Calculated properties

willemite-II Si$_{3}$N$_{4}$ by GGA-PBE → volume 9.8 Å³ per atom; vs experiment: Si3N4 (P63/m): volume = 10.40 Å³/atom (295 K, diffraction)